Computed values

CdSb (space group Pbca) by r²SCAN+rVV10, corrected for spin-orbit coupling -> theoretical smallest direct gap 0.57 eV
ZnY2BaO5 (space group Pnma) by HSEsol -> theoretical smallest direct gap 4.68 eV
Nb2Cs3AsSe11 (space group Cc), geometry: r2SCAN-rVV10 by an optimally tuned hybrid with spin-orbit coupling -> theoretical smallest direct gap 2.39 eV
PbBiO2Cl (space group Cmcm), on the r2SCAN structure by G0W0 from r²SCAN, plus r²SCAN's shift by spin-orbit coupling -> theoretical smallest direct gap 3.34 eV [measured: optical gap = 2.45 eV (at an unstated temperature, by diffuse reflectance, on a powder)]
CsCl-type CsBr (space group Pm-3m) by r²SCAN+D4 -> theoretical smallest direct gap 5.25 eV [measured: band gap = 7.3 eV (CsCl type, mostly low-temperature values)]
sulvanite NbCu3Se4, using the r²SCAN-relaxed structure by PBE0 -> theoretical smallest direct gap 3.44 eV [measured: smallest direct gap = 2.45 eV (powder, optical absorption)]
monoclinic Ti2La2O7 by AM05 -> theoretical smallest direct gap 2.92 eV [measured: band gap = 3.8 eV (monoclinic perovskite)]
Ca3Ga3TaSi2O14 (space group P321) by r²SCANh -> theoretical smallest direct gap 5.81 eV
Rb2AgVS4 (space group Fddd), on the r2SCAN+rVV10 structure by G0W0 from HSE06 -> theoretical smallest direct gap 3.07 eV
demicheleite-(I) (BiSI) by BLYP (remark: it relaxed far from the starting structure) -> theoretical smallest direct gap 1.87 eV [measured: smallest direct gap = 1.63 eV (room-temperature photoluminescence peak)]
SnCdTl2Se4 (space group I-42m) by vdW-DF3-opt2 -> theoretical smallest direct gap 0.55 eV [measured: band gap = 1.32 eV (300 K, optical absorption)]
KInTe2O6 (space group Pnma) by r²SCAN+D3 -> theoretical smallest direct gap 3.23 eV